PBEsol predicts that AlB₂P₃ (P3m1) ([0001] axis strained by +1%, remaining dimensions unchanged) has a theoretical band-gap energy of 0.0 eV. HSE06 gives Ga₂SeTe₂ (R3̄m) a theoretical band-gap energy of 0.0 eV. Experimentally, Ga2SeTe2 (defect zincblende with ordered vacancy planes, F-43m) has a band gap of 1.22 eV (optical transmission and reflectance). LDA+U predicts that MgGeO2 (P4mm) has a theoretical band-gap energy of 1.4 eV. GFN1-xTB (tight binding) predicts that ordered Sn₀.₁₂₅Ge₀.₆₂₅Si₀.₂₅ (P3m1) (uniaxial [0001] strain of -1%) has a theoretical band-gap energy of 0.0 eV. PBEsol predicts that Au₂InScF₆ (Fm3̄m) (with the lattice vectors of Tl₂InScF₆) (remark: doubtful: the gap is so narrow that the bands may be crossed or inverted) has a theoretical band-gap energy of 0.0 eV. r²SCAN gives CaIn₂Sn (P4/mmm) (with the lattice vectors of CaSnPb₂) a theoretical band-gap energy of 0.0 eV. HSE06 predicts that orthorhombic CrVO4 (Cmcm) has a theoretical band-gap energy of 3.1 eV. Measurements on it find an optical gap of 2.62 eV (from a Tauc plot for direct transitions, at room temperature, by optical absorption, on a pressed polycrystalline pellet). HSE06@PBE gives MgCd5O6 (Cm) a theoretical band-gap energy of 1.4 eV.